formula & symmetry & theory & mean atomic volume [Å^3/atom] & lab value \\
\hline
AsGe$_{2}$P$_{3}$Zn$_{2}$ & #5 & HSE06 & 21 & - \\
Ag$_{3}$HfPt$_{2}$Sc$_{2}$ & #38 & MACE-MPA-0 (machine-learned potential) & 19 & - \\
ordered BaMg$_{0.5}$Cd$_{0.5}$ & #123 & HSE06 & 41 & - \\
AlPd$_{2}$ScSr & #119 & r²SCAN & 22 & - \\
PtAgO2 & P2/m & r²SCAN & 14 & - \\
Ca4MnHgO6 & C2/m & r²SCAN+rVV10 & 13 & - \\
NiAs-type CoS & #194 & r²SCAN+rVV10 & 12 & volume = 12.66 Å³/atom (diffraction) \\
InO & #139 & r²SCAN & 18 & - \\